Simulation summary

B1 CaTe (on the r2SCAN+rVV10 structure) was studied in DD-RSH-CAM with spin-orbit coupling, where its theoretical least direct gap equals 3.73 eV. In experiments on NaAlGe (P4/nmm), a = 4.163, c = 7.415 Å (anti-PbFCl type, tetragonal, XRD). Within PBE0, tetragonal NaAlGe [P4/nmm, no. 129] is found to have a lattice constant a of 4.158 Å and a lattice constant c of 7.369 Å. When NaAl11O17 (P63/mmc) is measured, the Young's modulus is 210 GPa (β-Al2O3), the Poisson's ratio is 0.25 (β-Al2O3), the C11 is 351 GPa (beta alumina, single crystal, optical interferometry) and the C12 is 136 GPa (beta alumina, single crystal, optical interferometry). NaAl11O17 [P63/mmc] was studied in AM05, where its isotropic shear modulus equals 71.0 GPa, its isotropic Young's modulus equals 185 GPa, its isotropic Poisson's ratio equals 0.302, its elastic constant C11 equals 322 GPa, its elastic constant C12 equals 127 GPa and its elastic constant C13 equals 67.0 GPa. Within HSEsol, cubic SrF2 [Fm-3m] is found to have a theoretical least direct gap of 9.15 eV. MAX-phase Ti$_2$GeC was studied in HSEsol, where its isotropic shear modulus equals 126 GPa, its isotropic Young's modulus equals 308 GPa, its isotropic Poisson's ratio equals 0.219, its elastic constant C11 equals 336 GPa, its elastic constant C12 equals 94.0 GPa and its elastic constant C13 equals 113 GPa. When SrTe (Fm-3m) is measured, the bulk modulus is 40 GPa. Within r²SCAN+D4, rock-salt SrTe [Fm$\bar{3}$m, no. 225] is found to have a bulk modulus of 36 GPa. Experiment gives LiEuPSe4 (Ama2) a band gap of 2.0 eV. Within HISS, orthorhombic LiEuPSe$_4$ [Ama2, no. 40] (on the r2SCAN+rVV10 structure) is found to have a theoretical least direct gap of 1.94 eV. xenotime TmPO$_4$ was studied in DFT (PBE), where its highest phonon at Γ with LO-TO splitting equals 1144 cm⁻¹. When Tl2CdSnSe4 (I-42m) is measured, the band gap is 1.39 eV (optical). tetragonal Tl$_2$CdSnSe$_4$ [I$\bar{4}$2m, no. 121] was studied in OFR2, where its theoretical least direct gap equals 0.74 eV. Within RPBE, rhombohedral B$_6$P [R$\bar{3}$m, no. 166] is found to have a volume of 8.9 Å³ per atom. Within r²SCANh, M-type hexaferrite BaFe$_{12}$O$_{19}$ is found to have a theoretical band gap of 2.20 eV. BeAl6O10 [P21/c] was studied in vdW-DF3-opt2, where its volume equals 8.8 Å³ per atom. triclinic TlInP$_2$Se$_6$ [P$\bar{1}$, no. 2] (on the r2SCAN+rVV10 structure) was studied in LC-ωPBE, where its theoretical least direct gap equals 6.77 eV. When CeRhAs (Pnma) is measured, the bulk modulus is 70 GPa (250 K, synchrotron powder XRD in a diamond anvil cell to 2.5 GPa). CeRhAs [Pnma] was studied in MS2, Reuss's bound, as under hydrostatic pressure, where its bulk modulus equals 107 GPa. In experiments on LuPd3 (Pm-3m), a = 4.029 Å (diffraction). Within DFT (PBE), L12 LuPd$_3$ is found to have a lattice constant a of 4.091 Å. In the lab, FeCO3 (R-3c) shows a formation enthalpy of -740.57 kJ/mol, or -1.5351 eV/atom (siderite, 298 K). calcite-type FeCO$_3$ was studied in PBE0, where its formation energy equals -1.57 eV per atom. Measurements on EuB6 (Pm-3m) find a bulk modulus of 167 GPa (single crystal, 200 K, ultrasonic). Within PET-OMat, Reuss's bound at 300 K, on a structure that the potential relaxed and DFT didn't, cubic EuB$_6$ [Pm$\bar{3}$m, no. 221] is found to have a bulk modulus of 153 GPa. Within B3LYP, CeOs4P12 [Im-3] is found to have a formation energy of -0.63 eV per atom. As measured, C (Fd-3m) has a volume of 5.67 Å³/atom (323 K, diffraction). Within SCAN, cubic C [Fd$\bar{3}$m, no. 227] is found to have a volume of 5.6 Å³ per atom. double perovskite Ca$_2$AlTaO$_6$ was studied in DFT (PBEsol), where its lattice constant a equals 5.344 Å, its lattice constant b equals 5.421 Å, its lattice constant c equals 9.274 Å and its cell angle β equals 125.04 degrees. When K3Ta2AsS11 (Cc) is measured, the volume is 24.22 Å³/atom (100 K, diffraction). Within optB88-vdW, K3Ta2AsS11 [Cc] is found to have a volume of 24.7 Å³ per atom. As measured, EuAuSb (P63/mmc) has a = 4.669, c = 8.486 Å (Ni2In type, powder, X-ray diffraction). Within r2SCAN meta-GGA, hexagonal EuAuSb [P6$_3$/mmc, no. 194] is found to have a lattice constant a of 4.698 Å and a lattice constant c of 8.450 Å. Experiment gives ZrN (Fm-3m) a = 4.585 Å (fcc metal lattice, 298 K). rock-salt ZrN [Fm-3m] was studied in HSE06+D3, where its lattice constant a equals 4.516 Å. CaMn$_2$O$_4$ marokite was studied in HSEsol, where its Debye temperature equals 632 K.